DFT results

| crystal | space group | case | method | remark | result | measured |
|---|---|---|---|---|---|---|
| Co2PtCu | P-3m1 | (0001) surface | learned potential, on a structure that it relaxed and DFT didn't | - | E_ads(C) from an ML potential on its own relaxed geometry without DFT relaxation 3.64 eV; CH3 adsorption energy from a machine learning potential (structure relaxed with that potential, not DFT) 0.62 eV; C adsorption energy minus CH3 adsorption energy from a machine-learned potential (geometry optimised with that potential, not DFT) 3.01 eV | - |
| CuI, doped with 10^18 cm⁻³ Na, grown at 250 °C with anion share 0.9 | - | - | HSE (33% exact exchange) defect energies in mass action | - | log10 of the hole concentration in cm⁻³ 20.45; log10 of the solubility limit in cm⁻³ 13.28; supersaturation Δμ 0.490 eV | - |
| SrAlH4Cl | No. 156 | - | DFT-r2SCAN | - | density ρ 2.58 g/cm^3; signed distance to the hull of all other phases (positive above) 20 meV atom⁻¹; atomisation energy per atom 3.11 eV per atom | - |
| InZrS2 | R-3m | - | DFT-r2SCAN | - | total magnetic moment per atom 0.00 Bohr magnetons per atom | - |
| calcium pyrovanadate | No. 12 | - | DFT-r2SCAN | - | formation energy per atom -3.02 eV per atom | Ca2V2O7 (P-1): formation enthalpy = -3083 kJ/mol (298 K, Kubaschewski's thermochemical tables) |
| GaN, doped with 10^15.3 cm⁻³ Mg, grown at 950 °C with anion share 1 and 10^0 bar of hydrogen, annealed at 950 °C | - | - | HSE (33% exact exchange) | hydrogen from H2 or its compound with the anion, whichever gives it the lower chemical potential | acceptor level measured from the valence-band edge 0.461 eV | - |
| ZnIn2Te2O10 | No. 113 | - | HSE06+D3 | - | calculated bandgap energy 1.85 eV | - |
| CsRbK2F4 | No. 123 | - | BEEF-vdW | - | V/N 24.5 Å³ per atom | - |